According to a calculation of Ce³⁺'s light (r²SCAN+U ΔSCF and a learned potential's force constants), Be₂Y₂SiO₇ [P2₁] (site: Y1) has a width of each of Ce³⁺'s two emission bands at 300 K of 298 meV.
At the r2SCAN level, the (100) surface of Nb2ReRuAu2 [Pmma] shows an adsorption energy of whole H2O in r2SCAN of -0.93 eV.
At the r2SCAN level, Al₂Mg₁₅LiTe₁₈ [P-1] shows a shear modulus of 12 GPa and a Young's modulus of 33 GPa.
At the r2SCAN level, SnMg₇Lu₂ [P4/mmm] shows a density of 4.48 g/cm³, an energy above competing phases of 83 meV/atom, a cohesive energy of 2.51 eV/atom and a states at Fermi level of 0.58 per eV per atom.
According to r²SCAN+rVV10, In₂Rb₆NHS₅ [P1] has a shear modulus of 9 GPa and a Young's modulus of 23 GPa.
At the r2SCAN level, Al₃CuBaSi₃O₁₂ [P-3] shows a calculated band gap of 2.20 eV.
According to r²SCAN+U+rVV10, Cr₂Fe₂O₉ [C2/c] has a largest atomic moment of 3.65 μB, a magnetisation of 0.00 T and a lead of parallel spins over the best other order of -166 meV per magnetic atom.
At the r2SCAN level, Sr₃NTe(010) surface [Cmcm] shows a surface energy of 0.27 J/m².